Simulation summary

## Sc2InN3 [Immm]
PET-OMAD-S (machine-learned potential) results
atomic volume: 11.6 Å^3/atom

## IrNiGaBi [Pmn21], (100) surface, 7.8 Å film
r2SCAN+rVV10 results
WF: 4.38 eV

## 1T-cobalt ditelluride
rev-vdW-DF2 results
computed band gap: 0.00 eV
observed: CoTe2 (Pnnm): band gap = 0 eV (a metal, no gap)

## stannite CZGS [I-42m]
DFT-PBEsol results
length of lattice vector a: 5.257 Å
c-axis lattice parameter: 10.54 Å
observed: a = 5.34 Å

## Al2Ga3Sb5, film with its surfaces parallel to the (11-20) planes, approx. thickness: 9 Å, orientation: {110} (parent cubic basis), substitution: P for outermost Sb
HSE06@PBE results
computed smallest valence-to-conduction band gap at the same k-point: 1.019 eV

## zinc-blende gallium(III) arsenide, (110) surface plane, slab thickness = 6.0 Å
DFT-PBEsol results
remark: doubtful
computed band gap: 0.17 eV
observed: bulk GaAs (zincblende, F-43m): band gap = 1.42 eV (300 K, spectroscopic ellipsometry)

## Pb4SSeTe2 [C2/m], (010) surface, 11.0 Å film
DFT-r2SCAN results
remark: doubtful: it includes the strain energy of another functional's geometry
surface energy per unit area: 0.44 J m⁻²

## PbCdSTe [R3m], (11-20) surface plane, slab thickness = 8.4 Å
DFT-r2SCAN results
⟨d_NN⟩: 2.655 Å
vertical distance between the film's topmost and bottommost nuclei: 7.679 Å
minimum interatomic distance: 2.540 Å

## AlGaTe2, two-dimensional (2D) nanosheet, biaxial strain ε_∥ = -0.8%
DFT-PBEsol results
remark: doubtful
electron affinity χ: 3.66 eV

## boric oxide [R-3c], two-dimensional (2D) nanosheet, thickness of 2 layers
r2SCAN+rVV10 results
electron affinity χ: 1.70 eV

## Ti2GeSi3 [C2]
PET-OMat-S (machine-learned potential) results
atomic volume: 14.6 Å^3/atom

## B20 chromium monosilicide, (001) surface plane, slab thickness = 4.5 Å
DFT-PBEsol results
WF: 4.65 eV
observed: CrSi (P213): work function = 3.47 eV (298 K)

## IrSbTe [Pca21], (100) surface plane, slab thickness = 6.4 Å
DFT-r2SCAN results
computed band gap: 0.55 eV

## AlGa3As4 [Pmm2]
HSE06@PBE results
computed largest spacing between adjacent energy levels near the Fermi level: 1.472 eV
computed HOMO-LUMO gap: 1.472 eV
observed: Ga0.75Al0.25As (alloy, F-43m): band gap = 1.81 eV (film, 300 K, direct, reflectivity)

## Pt5S2Se8 [P-3m1]
GFN1-xTB (tight binding) results
density of states N(E) averaged over approximately E_F ± 0.4 eV: 0.318 states/eV per atom

## CoTa2 [I4/mcm]
revPBE results
density of states N(E) averaged over approximately E_F ± 0.4 eV: 0.953 states/eV per atom

## Ag2Au [C2/c]
DFT-PBEsol results
formation energy: -0.05 eV per atom

## Al2SiO5 [Cmcm], (001) surface, 4.5 Å film
DFT-PBEsol results
valence band maximum below the vacuum level: 5.25 eV

## CdI2-type FeBr2 [P-3m1], sheet, 2 layers
DFT (LDA) results
WF: 5.14 eV

## SiGe5C6 [P31m], nitrogen-for-carbon substitution (N_C) (site 2 of 3), site fraction 1/18
DFT-r2SCAN results
substitution energy: 0.91 eV

## SnGe2N4 [Imma]
PET-OMAD-S (machine-learned potential) results
formation energy: 0.00 eV per atom

## Mg6SeS5 [P31m]
DFT-PBEsol results
B_0: 56 GPa

## gallium(III) nitride, film with its surfaces parallel to the (10-10) planes, thickness ~11 Å, In replacing the outermost Ga atoms
HSE06@PBE results
electron affinity χ: 4.21 eV

## In2Cu3ScO6 [C2/m]
DFT-PBEsol results
length of lattice vector a: 5.680 Å
unit-cell parameter b: 9.841 Å
c-axis lattice parameter: 6.022 Å
calculated density: 5.831 g/cm^3
⟨d_NN⟩: 1.902 Å
conventional unit cell angle β: 108.3 deg